DFT results

Q: What does r²SCAN give for NaBa3RuS6 in #167?
A: The ρ is 4.25 g/cm3 and the energy of cohesion is 4.42 eV atom⁻¹.

Q: What does r²SCAN+rVV10 give for BiHg2TaO3F3 in #7?
A: The optical transmission window width above the lowest-energy plasmon is 2.03 eV, the hyperbolic window width ΔE is 1.90 eV, the chroma C* is 23, the lightness L* is 61, the a* (redness/greenness) is 8 and the CIELAB b* is 22.

Q: What does r²SCAN give for the (011) surface of FeCoSi2 in #11?
A: The surface energy per unit area is 1.91 J m-2.

Q: What does r²SCAN give for the (01-18) surface of BaPt2Cu in #166?
A: The workfunction is 2.44 eV.

Task: estimate the HSE06, on the structure from r²SCAN+rVV10 result for PtGeSe in #198.
Answer: ε_∞ (HSE06) 18.37

Q: What does r²SCAN, with independent particles give for Y2Rh3Cu in #166 (gap: HSE06)?
A: The absorber thickness for OD = 3 at λ = 193 nm is 53 nm, the film refractive index at 193 nm is 1.16 and the thin-film extinction coefficient (k) at λ = 193 nm is 2.10.

Q: What does r²SCAN+rVV10 with independent particles and HSE06's gap, where absorption reaches 1 per μm give for Ga2As2HBr in #160?
A: The photon energy at which the absorption coefficient reaches 1 μm⁻¹ is 1.89 eV.

Q: What does linear response in r²SCAN give for Li2BC in #160 (spin-orbit: if heavy)?
A: The EPC constant λ is 0.28.

Task: estimate the r²SCAN result for the (210) surface of Ir2B in #136 (remark: perhaps lowered by a distortion).
Answer: surface energy per unit area 1.28 J m-2

Task: estimate the r²SCAN result for Mg2Zr3C2O3 in #156.
Answer: ρ 5.14 g/cm3, energy of cohesion 6.49 eV atom⁻¹ and total density of states (TDOS) at E_F 0.178 per eV per atom

Q: What does r²SCAN+U give for VWO5 in #2?
A: The magnetic moment is 0.00 μB per atom.

Task: estimate the r²SCAN result for Hf2IrAl3 in #40.
Answer: B_0 162 GPa

Q: What does HISS give for YCu3Sc2S6 in #10?
A: The calculated HISS band gap is 2.27 eV and the calculated difference between the lowest direct and fundamental band gaps (E_dir − E_g) in HISS is 0.42 eV.

Task: estimate the r²SCAN+rVV10 result for the (001) surface of Rb2HgZn2GeTe6 in C2/c.
Answer: surface energy per unit area 0.24 J m-2

Task: estimate the Boltzmann equation in r²SCAN result for orthorhombic ZnGeN2 in Pna21.
Answer: off-diagonal share of the lattice thermal conductivity at 300 K from r2SCAN Boltzmann transport 0.33 %, ratio of maximum to minimum directional lattice thermal conductivity at 300 K from the Boltzmann transport equation with the r2SCAN functional 1.07, worst-direction phonon thermal conductivity k_ph at 300 K (Boltzmann transport, r2SCAN) 60.82 W/(m K), mean fractional phonon linewidth at T = 300 K from r²SCAN Boltzmann transport calculations 0.72 %, average lattice thermal conductivity at 300 K from the Boltzmann transport equation with r2SCAN 62.98 W/(m K) and mean phonon thermal conductivity κ_ph at 300 K and 20 nm grain size calculated with the r2SCAN functional 6.8 W/(m K)

Q: What does r²SCAN give for B2 MgAg in #221?
A: The formation energy per atom is -0.21 eV atom⁻¹.
Experiment gives MgAg (Pm-3m) a formation enthalpy of -37.6 kJ/mol, or -0.195 eV/atom (B2).

Task: estimate the HSE result for Bi2Ge4Se7 in Cm.
Answer: calculated band gap 0.51 eV

Q: What does r²SCAN give for Y2AlGe2 in #127?
A: The shear modulus μ is 51 GPa and the elastic modulus (E) is 127 GPa.

Q: What does HSE give for AgAlSe2 in #198?
A: The calculated smallest valence-to-conduction band separation at the same k-point is 1.35 eV.
In experiments on AgAlSe2 (I-42d), the band gap is 2.55 eV.

Task: estimate the r²SCAN, from the optical spectrum result for Cs7GaAs2 in #71 (wavelength: 555, thickness: 200).
Answer: plasma frequency of the Drude term 1.61 eV

Task: estimate the Boltzmann equation in r²SCAN+U result for LiCuO2 in #176 (temperature: 300).
Answer: mode-averaged phonon linewidth normalized by frequency at 300 K in r2SCAN with a Hubbard U correction 1.9 % and relative contribution of phonon coherences to the lattice thermal conductivity at 300 K (BTE, r2SCAN+U) 1.74 %

Q: What does r²SCAN+U give for V2Mo2O11 in #1 (remark: without LO-TO splitting)?
A: The top zone-centre optical mode is 1022 cm-1.

Q: What does r²SCAN+U give for Cu3AuO2 in R-3m?
A: The shear modulus μ is 5 GPa and the elastic modulus (E) is 16 GPa.

Q: What does r²SCAN give for the (10-10) surface of SiO2 in R32?
A: The IP is 7.58 eV.
Measurements on SiO2 (amorphous) find an ionisation energy of 9.4 eV.